Computed values

As measured, UO (Fm-3m) has a volume of 14.89 Å³/atom (diffraction).
Task: estimate the r2SCAN+U result for UO (space group No. 166).
Answer: mean atomic volume 15.6 A^3/atom

Q: What does r2SCAN+U give for CuFeF5 (space group No. 5)?
A: The mean atomic volume is 11.8 A^3/atom.

As measured, LaAlO3 (Pm-3m) has a volume of 11.11 Å³/atom (diffraction).
Q: What does DFT (r2SCAN) give for LaAlO3 (space group I4/mcm)?
A: The mean atomic volume is 10.9 A^3/atom.

Task: estimate the DFT (r2SCAN) result for KCrSe2 (space group No. 160).
Answer: mean atomic volume 23.6 A^3/atom

Task: estimate the r2SCAN+rVV10 result for CsC2N3 (space group No. 44).
Answer: mean atomic volume 22.5 A^3/atom

Q: What does DFT (r2SCAN) give for TlSbB2O6 (space group No. 40)?
A: The mean atomic volume is 13.1 A^3/atom.

Task: estimate the r2SCAN+rVV10 result for K3PdP2I (space group No. 63).
Answer: mean atomic volume 29.9 A^3/atom

Q: What does DFT (r2SCAN) give for NiRh3AlSi3 (space group No. 4)?
A: The mean atomic volume is 12.7 A^3/atom.